When lithium niobite (LiNbO₂) is calculated with PBEsol, the lattice constant a is 2.891 Å, the lattice constant c is 10.39 Å, the density is 5.821 g/cm³, the mean distance to the nearest neighbour is 2.110 Å, the shortest distance from O to its first shell of neighbours is 2.105 Å and the longest distance from O to its first shell of neighbours is 2.125 Å. In experiments on it, a = 2.921, c = 10.459 Å (diffraction).
When PtCu₂ (P-3m1) is calculated with PBE, the lattice constant a is 2.699 Å, the lattice constant c is 6.393 Å, the density is 13.27 g/cm³, the mean distance to the nearest neighbour is 2.587 Å, the shortest distance from Cu to its first shell of neighbours is 2.533 Å and the longest distance from Cu to its first shell of neighbours is 2.699 Å.
When CrMnSnO₆ (P4₂nm) is calculated with PBE+U, the lattice constant a is 4.591 Å and the lattice constant c is 9.184 Å.
We ran PBE on CaPt₅ (P6/mmm) and found that its lattice constant a is 5.390 Å, its lattice constant c is 4.421 Å, its density is 15.16 g/cm³ and its mean distance to the nearest neighbour is 2.767 Å. Experimentally, CaPt5 (P6/mmm) has a = 5.322, c = 4.368 Å.
We ran PBE on MgZn₃S₂Se₂ (P3m1) and found that its lattice constant a is 3.989 Å, its lattice constant c is 13.12 Å, its density is 4.066 g/cm³ and its mean distance to the nearest neighbour is 2.427 Å.
We ran PBEsol on IrPt (P-3m1) and found that its lattice constant a is 2.729 Å, its lattice constant c is 18.15 Å, its density is 21.98 g/cm³ and its mean distance to the nearest neighbour is 2.704 Å.
When CuPt-ordered InGaSb2 (R3m) (-2.4% biaxial strain in the (0001) plane) is calculated with PBE, the lattice constant a is 4.437 Å, the lattice constant c is 22.58 Å, the density is 5.538 g/cm³, the mean distance to the nearest neighbour is 2.717 Å, the shortest distance from Sb to its first shell of neighbours is 2.685 Å and the longest distance from Sb to its first shell of neighbours is 2.860 Å.
We ran PBE on PtNi2TeO6 (R3) (-2.4% uniaxial strain along [11-20]) and found that its lattice constant a is 5.350 Å, its lattice constant c is 14.16 Å, its density is 7.739 g/cm³, its mean distance to the nearest neighbour is 2.058 Å, its shortest distance from Ni to its first shell of neighbours is 2.037 Å and its longest distance from Ni to its first shell of neighbours is 2.154 Å.
When Ge₂Ti₂Te₅ (P-3m1) is calculated with rev-vdW-DF2, the lattice constant a is 3.803 Å, the lattice constant c is 18.56 Å, the density is 6.277 g/cm³, the mean distance to the nearest neighbour is 2.821 Å, the shortest distance from Ge to its first shell of neighbours is 2.915 Å and the longest distance from Ge to its first shell of neighbours is 3.263 Å.
When yttrium tantalate (P-4m2) (2.5 GPa) is calculated with PBEsol, the lattice constant a is 3.536 Å, the lattice constant c is 5.304 Å, the density is 8.359 g/cm³, the mean distance to the nearest neighbour is 2.089 Å, the shortest distance from O to its first shell of neighbours is 2.014 Å and the longest distance from O to its first shell of neighbours is 2.539 Å. Experimentally, YTaO4 (phase not stated) at ambient pressure has a density of 7.5 g/cm³ (Nb-activated phosphor).
We ran PBEsol on SrSn2As2 (R-3m) (+0.8% biaxial strain in the (0001) plane) and found that its lattice constant a is 4.253 Å, its lattice constant c is 26.20 Å, its density is 5.765 g/cm³, its mean distance to the nearest neighbour is 2.864 Å, its shortest distance from Sn to its first shell of neighbours is 2.800 Å and its longest distance from Sn to its first shell of neighbours is 2.800 Å. As measured, unstrained SrSn2As2 (R-3m) has a = 4.201, c = 26.715 Å (295 K, powder X-ray diffraction).
When PdSe2 (Pa-3) is calculated with PBE, the lattice constant a is 6.268 Å, the density is 7.129 g/cm³, the mean distance to the nearest neighbour is 2.500 Å, the shortest distance from Pd to its first shell of neighbours is 2.626 Å and the longest distance from Pd to its first shell of neighbours is 2.626 Å. Experimentally, PdSe2 (distorted pyrite-type orthorhombic, Pbca) has a density of 6.77 g/cm³.
When BaCuMnF6 (P-31c) is calculated with PBE+U, the lattice constant a is 5.566 Å and the lattice constant c is 11.08 Å.
We ran PBEsol on RuNiAl₂ (P4/mmm) ((110) plane strained biaxially by +2%) and found that its lattice constant a is 2.984 Å, its lattice constant c is 5.790 Å, its density is 6.890 g/cm³, its mean distance to the nearest neighbour is 2.531 Å, its shortest distance from Ni to its first shell of neighbours is 2.531 Å and its longest distance from Ni to its first shell of neighbours is 2.984 Å.
We ran PBEsol on ZrTi₂N₃ (P2/m) and found that its lattice constant a is 5.316 Å, its lattice constant b is 3.070 Å, its lattice constant c is 7.514 Å, its density is 6.201 g/cm³, its mean distance to the nearest neighbour is 2.142 Å and its β of the conventional cell is 90.13 °.
We ran PBE on ordered Sn₀.₇₅Ge₀.₂₅O₂ (R-3) and found that its lattice constant a is 7.103 Å, its lattice constant c is 8.972 Å, its density is 7.076 g/cm³ and its mean distance to the nearest neighbour is 1.998 Å.